DFT results

Calculations on the (100) face of orthorhombic Hg$_{4}$CdSe$_{4}$S in Imm2 with r2SCAN meta-GGA yield a surface energy of 0.24 J/m². Calculations on the H$_{i}$ defect in monoclinic Hf$_{5}$N$_{2}$ in C2/c with r2SCAN meta-GGA yield a binding energy of one added H atom of 0.58 eV, a volume that one added H atom takes up of 0.8 Å³ and a change of the cell's net moment with one H atom added of 0.00 μB. Calculations on the (130) face of orthorhombic Zr$_{4}$GaN$_{2}$ in Cmcm with r2SCAN meta-GGA (remark: on (130), with the saddle 0.70 eV below the gas) yield a barrier to splitting gaseous H2O in r2SCAN of 0.00 eV. With the study of a defect in HSE06 (with r2SCAN's lattice and size correction), we obtain for the Mg$_{Ga}$ defect in calcium-ferrite-type CaGa$_{2}$O$_{4}$ a defect's donor level by HSE06, below the conduction-band bottom of 3.85 eV, a defect's acceptor level by HSE06, above the valence-band top of 1.24 eV and a defect's deepest level by HSE06, from the nearer band edge of 1.24 eV. Calculations on cubic ordered Mg$_{0.75}$Zn$_{0.25}$S in P-43m with HSE06 hybrid DFT yield a calculated band gap of 4.12 eV. Calculations on trigonal ScZn$_{2}$Ge$_{2}$ in P-3m1 with r2SCAN meta-GGA yield a magnetic moment of 0.00 μB per atom. With DFT (PBEsol), we obtain for Ti2CuSb3 in P-4m2 a magnetic moment of 0.00 μB per atom. Calculations on monoclinic Sr$_{2}$ScNbO$_{6}$ in P2$_{1}$/c with r2SCAN meta-GGA yield a bulk modulus of 162 GPa. Calculations on rock-salt SnTe in Fm-3m with the study of doping limits (r2SCAN, against HSE06's band edges) yield a n-type doping limit below the conduction-band bottom of 0.38 eV. Calculations on tetragonal ordered TaGa$_{1.5}$Al$_{1.5}$ in P-4m2 with r2SCAN meta-GGA yield a magnetic moment of 0.00 μB per atom. Calculations on orthorhombic MgCd$_{2}$Se$_{3}$ in Cmc2$_{1}$ with TASK yield a calculated excess of the least direct gap over the band gap in TASK of 0.00 eV. In experiments on Zr2Si (I4/mcm), the formation enthalpy is -50 kcal/mol (CuAl2 type, 298 K). Calculations on Zr2Si in I4/mcm with r2SCAN+rVV10 yield a formation energy of -0.84 eV per atom. Calculations on the (010) face of orthorhombic Nd$_{2}$Nb$_{3}$Si$_{4}$ in Pnma with r2SCAN meta-GGA yield a work function of 4.15 eV. Calculations on the (312) surface of Fe5Ni7 in C2/m with r2SCAN meta-GGA (remark: on (312), next to Fe, at a higher saddle than the lowest, with the bond at 1.06 Å) yield a transition-state energy for splitting H2 in r2SCAN of -0.02 eV. With r2SCAN meta-GGA, we obtain for the (103) surface of ZrRhCu in Pnma a work function of 3.92 eV. With r2SCANh, we obtain for Mg23Zn8GeS32 in P-42m a calculated band gap with spin-orbit coupling of 2.49 eV, a density of 2.57 g/cm³ and an energy above competing phases of 57 meV/atom. With r2SCAN meta-GGA, we obtain for GeSi2O6 in Ibam a formation energy of -2.58 eV per atom. With r2SCAN meta-GGA, we obtain for tetragonal ScFe$_{4}$P$_{2}$ in P4$_{2}$/mnm an elongation of the equilibrium shape of 1, a flatness of the equilibrium shape of 1.04, a mean surface energy of the equilibrium shape of 1.67 J/m², a formation energy of a 5 nm particle of -0.440 eV per atom and a sphericity of the equilibrium shape of 0.93. With r2SCAN+rVV10, we obtain for the (0001) surface of CaZn2Sb2 in P-3m1 a surface energy of 0.48 J/m². Calculations on orthorhombic Ca$_{7}$PbMg$_{24}$O$_{32}$ in Fmmm with r2SCAN0 yield a formation energy of -2.86 eV per atom. With r2SCAN meta-GGA, we obtain for Ga8BiAs7 in F-43m a calculated band gap with spin-orbit coupling of 0.00 eV. Calculations on the (001) face of orthorhombic WMo$_{2}$ in Fmmm with RPBE yield an adsorption energy of whole CO in RPBE of -1.53 eV. Calculations on brownmillerite-type Sr$_{2}$In$_{2}$O$_{5}$ with HSE06 hybrid DFT yield a complexity factor of the electrons in HSE06 of 1, an electron mass in HSE06, in the lightest direction of 0.33 mₑ, an electron mass in HSE06, in the heaviest direction of 0.35 mₑ, a least vertical distance from the electrons' band to the next, near its edge, in HSE06 of 2.85 eV, an assured complexity factor of the electrons in HSE06 of 1 and an assured density-of-states mass of the electrons in HSE06 of 0.33 mₑ. Calculations on tetragonal Y$_{4}$BiTe$_{3}$ in I4/mmm with DFT (PBEsol) yield a magnetic moment of 0.00 μB per atom. Calculations on triclinic CrVMoO$_{7}$ in P-1 (ion: Cu, by: interstitial, directions: 1) with a learned potential (on structures that it relaxed and DFT didn't) yield a migration barrier for interstitial Cu along the easiest path, by a learned potential of 1.26 eV. Calculations on orthorhombic Li$_{5}$FePd$_{6}$ in Immm with r2SCAN meta-GGA yield a shear modulus of 41 GPa and a Young's modulus of 108 GPa. Experiment gives NaSrAs (P-62m) a volume of 27.04 Å³/atom (diffraction). Calculations on NaSrAs in P-62m with r2SCAN meta-GGA yield a volume of 26.9 Å³ per atom. With HSE06 hybrid DFT, we obtain for spinel ZnRh$_{2}$O$_{4}$ a magnetic moment of 0.00 μB per atom. With r2SCAN meta-GGA, we obtain for the (201) face of tetragonal Ti$_{3}$Mn$_{2}$Rh in P4/mmm a surface energy of 2.13 J/m². Calculations on tetragonal ordered Ge$_{0.5}$Si$_{0.5}$S$_{2}$ in I-4 with derived from HSE06, and from the study of doping limits (r2SCAN+rVV10, against HSE06's band edges) yield a span between the two doping limits of 3.01 eV. Calculations on the (102) surface of Ag2CuSbS4 in I-42m with r2SCAN meta-GGA yield a work function of 5.65 eV. With r2SCAN meta-GGA, we obtain for the (120) surface of Ba4Mg(CN2)4F2 in I-4 a surface energy of 0.45 J/m².